Simulation summary

Crystal & Symmetry & Case & Method & Result & measured \\
\hline
K3Nb2S11 & C2/c & - & DFT (PBEsol) & lattice parameter a 35.28 Å; length of lattice vector b 7.863 Å; c-axis length 12.10 Å; density ρ 2.636 g/cm^3; average nearest-neighbor distance ⟨d$_{NN}$⟩ 2.333 Å; conventional-cell β 100.2 deg & a = 35.634, b = 7.845, c = 12.15 Å (single crystal, 200 K, single-crystal X-ray diffraction, on the paper's own axes) \\
intermetallic Ta$_{2}$MnCuPt$_{12}$ & I4/mmm & - & DFT (PBEsol) & lattice parameter a 5.545 Å; c-axis length 15.49 Å; density ρ 19.67 g/cm^3; average nearest-neighbor distance ⟨d$_{NN}$⟩ 2.741 Å; shortest center-to-vertex distance in the Cu coordination polyhedron 2.757 Å; largest Cu–ligand distance in the first coordination shell 2.773 Å & - \\
Ge$_{8}$SiC$_{7}$ & P3m1 & under 2 GPa & r2SCAN+rVV10 & lattice parameter a 2.903 Å; c-axis length 28.98 Å; density ρ 5.442 g/cm^3; average nearest-neighbor distance ⟨d$_{NN}$⟩ 1.886 Å; shortest center-to-vertex distance in the Si coordination polyhedron 1.829 Å; largest Si–ligand distance in the first coordination shell 1.829 Å & - \\
intermetallic Nb$_{2}$MoRu$_{4}$Ag & P4/mmm & (001)-plane biaxial strain: -1% & r2SCAN meta-GGA & lattice parameter a 4.329 Å; c-axis length 6.543 Å; density ρ 10.75 g/cm^3; average nearest-neighbor distance ⟨d$_{NN}$⟩ 2.691 Å; shortest center-to-vertex distance in the Mo coordination polyhedron 2.668 Å; largest Mo–ligand distance in the first coordination shell 2.668 Å & - \\
La$_{2}$PtAs$_{2}$ (lanthanum platinum arsenide) & P6$_{3}$/mmc & (0001)-plane biaxial strain: +1.5% & r2SCAN meta-GGA & lattice parameter a 4.441 Å; c-axis length 15.14 Å; density ρ 7.997 g/cm^3; average nearest-neighbor distance ⟨d$_{NN}$⟩ 2.901 Å; shortest center-to-vertex distance in the La coordination polyhedron 3.126 Å; largest La–ligand distance in the first coordination shell 3.250 Å & - \\
Ti$_{3}$Co$_{2}$Si$_{3}$ (titanium cobalt silicide) & Cmcm & -1.2% [010] uniaxial strain & r2SCAN meta-GGA & lattice parameter a 3.686 Å; length of lattice vector b 9.507 Å; c-axis length 12.20 Å; density ρ 5.371 g/cm^3; average nearest-neighbor distance ⟨d$_{NN}$⟩ 2.353 Å; shortest center-to-vertex distance in the Co coordination polyhedron 2.198 Å & - \\
C$_{2}$H$_{6}$Hg & P2$_{1}$/c & under 0.5 GPa & HSE06+D3 & lattice parameter a 7.284 Å; length of lattice vector b 7.830 Å; c-axis length 7.622 Å; density ρ 3.998 g/cm^3; average nearest-neighbor distance ⟨d$_{NN}$⟩ 1.203 Å; shortest center-to-vertex distance in the H coordination polyhedron 1.089 Å & - \\
CuSbF$_{6}$ & P3m1 & - & r2SCAN+D3(BJ) & lattice parameter a 5.715 Å; c-axis length 14.35 Å; density ρ 3.674 g/cm^3; average nearest-neighbor distance ⟨d$_{NN}$⟩ 1.919 Å; d$_{min}$(Cu–any atom) 1.877 Å & - \\
C$_{2}$H$_{10}$N$_{2}$O$_{5}$ & P2$_{1}$2$_{1}$2 & - & r2SCAN+D3(BJ) & lattice parameter a 7.960 Å; length of lattice vector b 10.29 Å; density ρ 1.580 g/cm^3; average nearest-neighbor distance ⟨d$_{NN}$⟩ 1.097 Å; shortest center-to-vertex distance in the C coordination polyhedron 1.255 Å; largest C–ligand distance in the first coordination shell 1.257 Å & a = 8.027, b = 10.298, c = 3.816 Å (diffraction, on the paper's own axes) \\
Cu$_{2}$BeGeS$_{4}$ & I-4 & - & HSE06 hybrid DFT & lattice parameter a 5.244 Å; c-axis length 10.06 Å; density ρ 4.045 g/cm^3; average nearest-neighbor distance ⟨d$_{NN}$⟩ 2.177 Å; shortest center-to-vertex distance in the Be coordination polyhedron 2.111 Å; largest Be–ligand distance in the first coordination shell 2.111 Å & - \\
Sr2IrNi & R3m & - & r2SCAN meta-GGA & lattice parameter a 4.183 Å; c-axis length 24.36 Å; density ρ 5.751 g/cm^3; average nearest-neighbor distance ⟨d$_{NN}$⟩ 2.769 Å & - \\
SnCd$_{4}$SiO$_{8}$ & P2/m & under 3 GPa & r2SCAN meta-GGA & lattice parameter a 5.532 Å; length of lattice vector b 3.057 Å; c-axis length 9.685 Å; density ρ 7.348 g/cm^3; average nearest-neighbor distance ⟨d$_{NN}$⟩ 2.027 Å; shortest center-to-vertex distance in the Sn coordination polyhedron 2.052 Å & - \\